Simulation summary

* Co4FePtNi12 in #2: DFT-PBEsol atomic volume 11 Å³ per atom
* RaCa2As2 in #164: DFT-r2SCAN atomic volume 34 Å³ per atom
* delafossite PdCoO2: DFT-PBEsol atomic volume 10 Å³ per atom
* LiAlSi2O6 in #15: DFT-PBEsol atomic volume 10 Å³ per atom [lab value: volume 9.73 Å³/atom (293 K, diffraction)]